First-principles data

Hf2Mn3Al (R-3m) by r2SCAN meta-GGA -> formation energy -0.28 eV atom⁻¹
MnFe5B3 (Amm2) by r2SCAN meta-GGA -> average volume per atom 9.4 Å³ per atom
Mn2CoGa (P4/mmm) by r2SCAN meta-GGA -> mass per unit volume 7.62 g/cm3, signed distance to the hull of all other phases (positive above) 22 meV atom⁻¹, cohesive energy of the solid 3.76 eV atom⁻¹, density of states at the Fermi energy 0.41 per eV per atom
FeWN2 (P6_3/mmc) by r2SCAN meta-GGA -> mass per unit volume 11.36 g/cm3, cohesive energy of the solid 5.88 eV atom⁻¹, density of states at the Fermi energy 0.223 per eV per atom
FeNb5O14 (P-1) by r2SCAN meta-GGA -> formation energy -2.71 eV atom⁻¹
La2WO5(O2) (P2_12_12_1) by r2SCAN+rVV10 -> formation energy -2.92 eV atom⁻¹
LiGaSi2As4 (I-4) by r2SCAN meta-GGA -> B0 65 GPa
Fe2Co3Sn (C2/m) by r2SCAN meta-GGA -> B0 163 GPa
Cr4InGeC2 (P6_3/mmc) by r2SCAN meta-GGA -> largest local moment 2.08 Bohr magnetons, volume magnetization μ0M 0.02 T, magnitude of the spin polarization at the Fermi level 1 %, energy by which FM order is favored over the best competing order -79 meV per magnetic atom
Sr2Be3Sc2B2O11 (I-4m2) by HSE06 hybrid DFT -> calculated lowest direct bandgap 5.78 eV
ScNiAg3Bi3 (P3m1) by r2SCAN+rVV10 -> average volume per atom 22.5 Å³ per atom
Fe3GaO4F4 (P21/m) by r2SCAN+U -> mass per unit volume 4.84 g/cm3, signed distance to the hull of all other phases (positive above) 20 meV atom⁻¹
Mo2Fe3Si (P4_332) by r2SCAN meta-GGA -> G-modulus 128 GPa, elastic modulus (E) 323 GPa
SiOI2 (Pna2_1) by r2SCAN meta-GGA -> average volume per atom 36.8 Å³ per atom
MoSbO4 (P-42_1m) by r2SCAN+U -> mass per unit volume 6.51 g/cm3, signed distance to the hull of all other phases (positive above) 0 meV atom⁻¹
Cs3Er2Br3Cl6 (P-3m1) by r2SCAN+rVV10 -> formation energy -2.44 eV atom⁻¹
(101)-oriented C30H10O2N10S12 surface (P-1) by r2SCAN+rVV10 -> surface formation energy 0.17 J/m^2
NbNSe (Pmmn) by r2SCAN+rVV10 -> magnetic moment 0.00 Bohr magnetons per atom
NaRaP (P6_3/mmc) by r2SCAN meta-GGA -> mass per unit volume 5.05 g/cm3, signed distance to the hull of all other phases (positive above) 34 meV atom⁻¹, cohesive energy of the solid 2.81 eV atom⁻¹
YPO4 (P-4m2) by r2SCAN meta-GGA -> calculated VBM–CBM gap 4.91 eV; vs observed: YPO4 (I41/amd): optical gap 8.55 eV (powder, 7 K, exciton peak in VUV luminescence excitation spectrum)
CoMnN2 (I-42d) by r2SCAN meta-GGA -> B0 170 GPa
Sc8Ni5Ga3 (Pm-3m) by GGA-PBEsol -> mass per unit volume 5.46 g/cm3, signed distance to the hull of all other phases (positive above) 39 meV atom⁻¹, density of states at the Fermi energy 0.67 per eV per atom
LiRuO3 (R3c) by r2SCAN meta-GGA -> average volume per atom 9.6 Å³ per atom
ScOBr (R-3m) by HSE06 hybrid DFT -> calculated lowest direct bandgap 4.89 eV
Cu2CoSe3 (Pc) by r2SCAN+rVV10 -> mass per unit volume 6.88 g/cm3, signed distance to the hull of all other phases (positive above) 48 meV atom⁻¹, cohesive energy of the solid 3.80 eV atom⁻¹, density of states at the Fermi energy 0.46 per eV per atom
NaMn2O3 (P-31m) by r2SCAN+U (remark: the magnetic order is undecided) -> largest local moment 3.86 Bohr magnetons, volume magnetization μ0M 0.67 T
Fe6TeO12 (R-3) by HSE06 hybrid DFT -> calculated VBM–CBM gap 3.07 eV
Mn3Ge (Pm-3n) by r2SCAN meta-GGA -> average volume per atom 14.0 Å³ per atom
Rb8Ag2WS8 (C2) by r2SCAN meta-GGA -> G-modulus 5 GPa, elastic modulus (E) 13 GPa
SrCuS2O6 (P-1) by r2SCAN meta-GGA (remark: the magnetic order is undecided) -> magnetic moment 0.08 Bohr magnetons per atom
BiScO4 (P2/c) by HSE06 hybrid DFT -> calculated lowest direct bandgap 2.61 eV
CoPdGe (Pnma), double counting: fixed, bands: r2scan, kelvin: 600 by r2SCAN+DMFT at 600 K with a fixed double counting, paramagnetic -> DMFT spectral gap in the paramagnetic state 0.0 eV, m*/m_band (DMFT) 1.46, Sommerfeld constant per formula unit calculated within DMFT 8.6 mJ/(mol K²), largest screened local moment along one axis from paramagnetic DMFT 0.27 Bohr magnetons, max. local √⟨m_z²⟩ (DMFT) 1.39 Bohr magnetons